DFT results

Within DFT (PBE), monoclinic SnSi11 [Cm] (-2.25% axial strain along [001] at fixed cross-section) is found to have a theoretical direct band gap of 0.437 eV.
InGaSb2 [P3m1] was studied in DFT-LDA (remark: without LO-TO splitting), where its top zone-centre optical mode equals 210 1/cm.
rhombohedral MnMg4O5 [R-3m] was studied in DFT (PBE), where its unit-cell edge length a equals 3.034 Å, its unit cell dimension c equals 37.31 Å, its crystal density equals 3.888 g/cc, its average nearest-neighbor distance ⟨d_NN⟩ equals 2.137 Å, its shortest Mg nearest-neighbour distance equals 2.120 Å and its distance from Mg to its farthest first-shell neighbor equals 2.137 Å.
Within DFT (PBE), monoclinic Fe2Pd [C2/m] (remark: not the ground state; doubtful: it includes the strain energy of another functional's geometry) is found to have a ΔE_f of 0.12 eV atom⁻¹.
hexagonal CdMgNa2 [P6_3/mmc] (uniaxial [1-100] strain of +3%) was studied in DFT (r2SCAN), where its electronic density of states near the Fermi level (within about 0.2 eV) equals 0.478 states/eV per atom.
Within DFT (PBEsol), FePt2Cu [Pmmm] is found to have a theoretical electronic band gap of 0.00 eV.
Within HSE06@PBE, orthorhombic Zr2PbSrO6 [Pmm2] (same cell size and shape as BaPbZr2O6) is found to have a theoretical electronic band gap of 4.78 eV.
When C (diamond, Fd-3m) at ambient pressure is measured, the band gap is 5.6 eV. cubic diamond (carbon) (under 4 GPa pressure) was studied in DFT (PBE), where its theoretical electronic band gap equals 4.14 eV.
Experimentally, Rb2TeI6 (P4/mnc) has an optical gap of 1.46 eV (300 K, diffuse reflectance). cubic Rb2TeI6 (rubidium hexaiodotellurate(IV)) [Fm-3m] was studied in HSE06@PBE, where its theoretical electronic band gap equals 1.87 eV.
rhombohedral AlGaO3 [R3c] (+1% (0001) biaxial strain, out-of-plane dimension fixed) was studied in PW91, where its m_e* equals 0.33 m₀.
orthorhombic V4YLa3O16 [C222] was studied in PBE+U, where its magnetization M equals 0.00 μB per atom.
Within PW91, wurtzite AlN [P63mc] (+1% biaxial strain in the (10-10) plane, other dimensions held) is found to have a hole effective mass (harmonic mean over directions) of 0.649 m₀, an E(ε) − E(0) of 2.829 meV per atom and a direction-averaged in-plane stress σ_ip (positive for tension) of 4.501 GPa.